First-principles data

- ScSiTe in Cmcm: DFT-PBE mean atomic volume 25.9 Å^3/atom
- AlScMgO4 in No. 160: DFT (r2SCAN) mean atomic volume 10.8 Å^3/atom
- BiCd2O6P in No. 62: DFT (r2SCAN) mean atomic volume 14.3 Å^3/atom
- gudmundite (FeSbS): r2SCAN+rVV10 mean atomic volume 16.3 Å^3/atom [observed: volume 16.59 Å³/atom (diffraction)]
- Pt2Ga2Ge in P63/mmc: DFT (r2SCAN) mean atomic volume 17.2 Å^3/atom
- LiIO2Cl2 in No. 63: DFT (r2SCAN) mean atomic volume 18.6 Å^3/atom
- Rh6LiAs4 in No. 187: DFT (r2SCAN) mean atomic volume 15.1 Å^3/atom
- AlN: r2SCAN+rVV10 mean atomic volume 10.4 Å^3/atom [observed: volume 10.43 Å³/atom (diffraction)]
- CsHS in I4/m: r2SCAN+rVV10 mean atomic volume 25.2 Å^3/atom
- Cu4CsTeSe2 in No. 11: DFT (r2SCAN) mean atomic volume 22.5 Å^3/atom
- HfMoB4 in Immm: DFT (r2SCAN) mean atomic volume 9.3 Å^3/atom
- ordered Rb0.5K0.5SiH3 in No. 166: DFT-PBE mean atomic volume 20.3 Å^3/atom